Computed values

Calculations on the gas-phase electron-impact dissociative ionization HfF4(PH3) + e⁻ → F⁺ + HfF3(PH3) + 2e⁻ with ωB97M-V//ωB97X-D3(BJ) (remark: not checked against measurements) yield a thermodynamic threshold (T = 0 K) of 24.43 eV. Calculations on a free pair of neutral zinc and arsenic atoms (lowest-energy spin-unrestricted solution found) with scalar-relativistic r2SCAN yield a N_α − N_β at R = 0.6 Å of 1, a N_α − N_β at R = 0.7 Å of 1, a N_α − N_β at R = 0.8 Å of 1, a N_α − N_β at R = 0.9 Å of 1, a N_α − N_β at R = 1 Å of 1 and a N_α − N_β at R = 1.1 Å of 1. With rev-vdW-DF2, we obtain for a 4-layer stack of H-MoTe2 in AbA BcB CaC AbA stacking (stacking listed bottom to top, anions in uppercase, under an out-of-plane electric field D/ε0, positive pointing up, fixed atomic positions, step = top minus bottom vacuum potential, excluding the drop of the applied field itself) (remark: not checked against measurements) a potential step at an applied field of -2 V/nm of -5295.5 mV, a potential step at an applied field of -1 V/nm of -2734.8 mV, a potential step at an applied field of -0.4 V/nm of -1199.7 mV, a potential step at an applied field of 0 V/nm of -175.8 mV, a potential step at an applied field of 0.4 V/nm of 848.1 mV and a potential step at an applied field of 1 V/nm of 2383.5 mV. With detailed balance with unit sticking on rev-vdW-DF2, we obtain for MoF3 adsorbed on the Si-terminated (10-11) surface of hexagonal MoSi2 (remark: this method missed its lab check on binding energies; the surface itself rearranges; a bond is so stretched that an adsorbate may be little more than its pieces; some starts fell apart, so it may be short-lived) a log10 of the desorption rate constant in s⁻¹ at 200 °C of -22.5, a log10 of the desorption rate constant in s⁻¹ at 300 °C of -15.5 and a log10 of the desorption rate constant in s⁻¹ at 400 °C of -10.6. Calculations on the reaction MoO2(NH)Cl2* → MoO2(HCl)NCl* on Mo/N-terminated β-Mo2N(001) with r2SCAN+rVV10//rev-vdW-DF2 (remark: this method puts whole depositions too far uphill) yield an energy change of the surface reaction, each species adsorbed on its own of 1.29 eV. Calculations on an ordered monolayer of the thiol C11H22S (R-SH → RS* + ½ H2, R = undec-10-enyl) on bare Mo(110) (4.77 molecules per nm², 1 per cell) with rev-vdW-DF2 yield a count of tail torsion angles in the gauche state of 0 per cell, a mean number of adsorbate–substrate bonds of 3 per molecule and a mean molecule–substrate sulfur–molybdenum bond distance of 2.47 Å. With scalar-relativistic CCSD(T), we obtain for a free pair of neutral helium and gallium atoms (lowest state found, referenced to the free atoms) (remark: not checked against measurements) an E_int at R = 2.2 Å of 0.242 eV, an E_int at R = 2.4 Å of 0.122 eV, an E_int at R = 2.6 Å of 0.057 eV and an E_int at R = 2.8 Å of 0.023 eV. With PBE0-D3(BJ)//ωB97X-D3(BJ), we obtain for the dissociative attachment of a free electron to SnH(CF3) (gas phase, products Sn(CF3)⁻ and H) (remark: not checked against measurements) a thermodynamic threshold (T = 0 K) of 0.79 eV. Calculations on an O atom (bonded to 2 In, 1 Ga and 1 Zn at 1.89 to 2.23 Å) in underdense amorphous InGaZnO4 of density 5.53 g/cm³ (non-defective cell, melt-quench realization 2) with LAK on r2SCAN geometries (remark: such values missed their lab check; a learned potential made the glass; the sign means little, as η is near 1) yield a C_Q(¹⁷O) of 2.16 MHz. With r²SCAN, we obtain for an In atom (bonded to 6 O; 3.87 Å from the defect) at an O vacancy holding two H (charge 0; as two H on metals; the missing O was bonded to 2 Ga and 1 Zn; nearest metals Ga at 1.9 Å, Zn at 1.9 Å, Ga at 2.2 Å, Ga at 2.8 Å and In at 3.6 Å) in amorphous multicomponent oxide with In, Ga and Zn cations in a mole ratio of 2:1:1 (remark: such values missed their lab check, which had only other elements; a learned potential made the glass; includes a lasting rearrangement of the glass; the sign means little, as η is near 1) an indium-115 quadrupolar coupling C_Q of 138 MHz and an electric-field-gradient (EFG) asymmetry η of 0.94. With RPBE, we obtain for LiIrAl2 [No. 225] a unit cell dimension a of 6.0797 Å. As measured, LiIrAl2 (Fm-3m) has a = 6.006 Å (diffraction). Calculations on a nearest-neighbor Ge_Ga–F_i pair in wurtzite gallium mononitride [No. 186] (energetically preferred configuration in each charge state) with r²SCAN (remark: not checked against measurements) yield a minimum principal component of the elastic dipole tensor for q = 0 (positive = expansive) of 8.2 eV, a middle principal value of the elastic dipole tensor P_ij at q = 0 (positive = expands the crystal) of 8.3 eV and a highest principal component of the elastic dipole tensor, P_max (charge state 0, positive for expansion of the host) of 8.8 eV. Calculations on a C atom (in C3H9Si; bonded to 3 H and Si) of reacted SiHMe3 (split into C3H9Si (on Ru) and H (on Ru)) on uncovered (0001) face of ruthenium (θ = 0.99 nm⁻²) with r2SCAN ΔSCF on r2SCAN+rVV10 geometries (remark: its lab check passed, but had no case like this; other products may be lower) yield an E_B(C 1s) (E_F = 0, calibrated to one experimental line) of 283.58 eV. Calculations on the gas-phase reaction Ge(NMe2)3(OiPr) → Ge(NMe2)2(OiPr) + NMe2 with ωB97M(2)//PBE0-D3(BJ) (remark: not checked against measurements) yield a bond strength as the dissociation enthalpy at T = 298 K of 319.9 kJ mol⁻¹. Calculations on the gas-phase reaction Si5H12 + H2O → Si(SiH3)3(OH) + SiH4 with ωB97M-V//PBE0-D3(BJ) (remark: not checked against measurements; the barrier from the reactants' complex may be much higher) yield an enthalpy of activation, ΔH‡, at T = 298 K for a single step, with separated reactants as the zero of enthalpy of 174.4 kJ mol⁻¹, a Gibbs free energy of activation at 298 K and 1 bar (one step, relative to separated reactants) of 215 kJ mol⁻¹, a Gibbs free energy of activation at 500 K and 1 bar (one step, relative to separated reactants) of 240 kJ mol⁻¹ and a Gibbs free energy of activation at 700 K and 1 bar (one step, relative to separated reactants) of 264 kJ mol⁻¹. Calculations on the F_Si defect in diamond cubic elemental silicon with HSE06 yield a (+/0) defect level above the top of the valence band of 0.46 eV, a (+/0) defect level below the bottom of the conduction band of 0.68 eV, a (0/-) defect level above the top of the valence band of 0.92 eV and a (0/-) defect level below the bottom of the conduction band of 0.22 eV. With rev-vdW-DF2//r2SCAN+rVV10, we obtain for the reaction O-H* + Mo(NMe2)4 → O-Mo(NMe2)3* + HNMe2 (Mo(NMe2)4 = tetrakis(dimethylamido)molybdenum) on amorphous SiO2 with 4.1 OH per nm² (1.45 nm² cell) (remark: not checked against measurements; a structure isn't fully relaxed; one patch of a glass that a learned potential made; the slab has a lower form) a reaction energy from the separated reactants to the adsorbed products of -1.51 eV and an energy cost of desorbing the volatile by-product of 0.45 eV. With harmonic transition-state theory on optB88-vdW//rev-vdW-DF2, we obtain for the reaction AlH(iPr-amd)* → Al(iPr-amd)* + H* on Co(0001) (iPr-amd: N,N'-diisopropylacetamidinate) (remark: the same calculation in rev-vdW-DF2 missed its lab check on barriers) a log₁₀ of the forward rate constant k_f (s⁻¹) at 200 °C of 10.6, a log₁₀ of the forward rate constant k_f (s⁻¹) at 300 °C of 11.0, a log₁₀ of the forward rate constant k_f (s⁻¹) at 400 °C of 11.3 and a log10 k_b (s⁻¹ per site, unit coverages) at 300 °C of -2.3. With r2SCAN+rVV10//rev-vdW-DF2, we obtain for the reaction cyclo[CH(SiCl2)CHCHCHCH]* → (Cp)* + SiCl2* on Ni/Si-terminated NiSi(010) (axes b < a < c) (remark: the same calculation in rev-vdW-DF2 missed its lab check) an activation energy (E_a) relative to the adsorbed reactant state of 1.01 eV. Calculations on gaseous Bi(iPr)3 with PBE0-D3(BJ) yield a dipole moment μ of 0.46 D, a highest occupied molecular orbital eigenvalue, ε_HOMO of -6.10 eV, a calculated frontier orbital energy gap of 5.89 eV, a zero-point vibrational correction of 732.8 kJ mol⁻¹, an entropy at 298 K and standard pressure of 526 J/(mol K) and a harmonic wavenumber of the most intense infrared absorption of 3014 1/cm. With ωB97M-V//ωB97X-D3(BJ), we obtain for gaseous WCl2Br (name: bromodichlorotungsten) a lowest-energy spin multiplicity of 4. With r²SCAN, we obtain for Sc/F co-substituted polar orthorhombic Hf0.5Zr0.5O2, Sc at 6.25% of the cation sublattice and F at 3.12% of the anion sublattice (0 GPa, Hf15Zr15Sc2O62F2 quasirandom supercell, single configuration, single domain, 1-axis on the long axis, 3-axis on the polarization vector as defined from cubic fluorite) (remark: not checked against measurements) a stiffness matrix element C11 of 365 GPa, a stiffness matrix element C22 of 393 GPa, a stiffness matrix element C33 of 390 GPa, a stiffness matrix element C23 of 128 GPa, a stiffness matrix element C13 of 104 GPa and a stiffness matrix element C12 of 139 GPa. Calculations on Cd3In [No. 221] with RPBE (remark: the lattice has imaginary phonons at 295 K in one or more functionals) yield a unit cell dimension a of 4.6798 Å. With PBE0-D3(BJ)/SMD//B3LYP-D4, we obtain for the aqueous cleavage of the P-O bond of [PH(O)2-OPH(O)2]²⁻ by water (pure water, 3 explicit water molecules added, via the associative pathway) (remark: this method missed its lab check; continuum solvation is poor at so high a charge) a ΔG of the reactant complex vs. separated reactants (25 °C) of -7.2 kJ mol⁻¹, a G(TS1) − ΣG(isolated reactants) at 25 °C (P–O bond formation and 2 H transfers) of 121.9 kJ mol⁻¹, a ΔG of the adduct intermediate with respect to the separate reactants at 25 °C of 98.8 kJ mol⁻¹ and a Gibbs energy ΔG of the post-reactive complex relative to the reactants at infinite separation (25 °C) of -31.5 kJ mol⁻¹.